First-principles data

1. Ge2LaPd2 (space group I4/mmm), +3% uniaxial strain along [100]: DFT-PBEsol cell volume per atom 19 Å3/atom
2. B2 AuZn: PET-OMAD-S (machine-learned potential) cell volume per atom 15 Å3/atom; vs experimental value: volume 15.48 Å³/atom (diffraction)
3. AgNiAl3 (space group R3m): DFT-PBE cell volume per atom 15 Å3/atom
4. cubic O3PbZr: DFT-PBEsol cell volume per atom 14 Å3/atom; vs experimental value: O3PbZr (Pbam): volume 14.25 Å³/atom (300 K, diffraction)
5. α-AlNaO2: DFT-PBEsol cell volume per atom 10 Å3/atom
6. O5SnW (space group Pm), +2.4% uniaxial strain along [100]: DFT-PBE cell volume per atom 14 Å3/atom
7. Al3Cu2Ir (space group Fmm2), at 3 GPa: PET-MAD-S 1.6 (machine-learned potential) cell volume per atom 13 Å3/atom
8. C6Si5Sn (space group P3m1): MACE-MPA-0 (machine-learned potential) cell volume per atom 11 Å3/atom
9. ordered Si0.5Ge0.5 (space group R-3m), +1% biaxial strain in the (0001) plane: DFT-PBEsol cell volume per atom 22 Å3/atom
10. LiBS2 (space group R3m), at 8 GPa: AM05 cell volume per atom 14 Å3/atom
11. Ti4Al2CN (space group P-3m1), +1.5% biaxial strain in the (0001) plane: DFT-PBEsol cell volume per atom 14 Å3/atom
12. Li2MgO8P2Pb (space group P-3): DFT-PBE cell volume per atom 11 Å3/atom
13. O6Pb2TaTi (space group Fm-3m): DFT-PBEsol cell volume per atom 13 Å3/atom
14. In4PAs3 (space group R3m), at 2 GPa: GFN1-xTB (tight binding) cell volume per atom 27 Å3/atom
15. ordered Sc0.5In0.5N (space group P4/mmm), -0.5% uniaxial strain along [001]: DFT-PBEsol cell volume per atom 12 Å3/atom
16. ordered Sn0.5Si0.5O2 (space group Imm2): DFT-PBE cell volume per atom 22 Å3/atom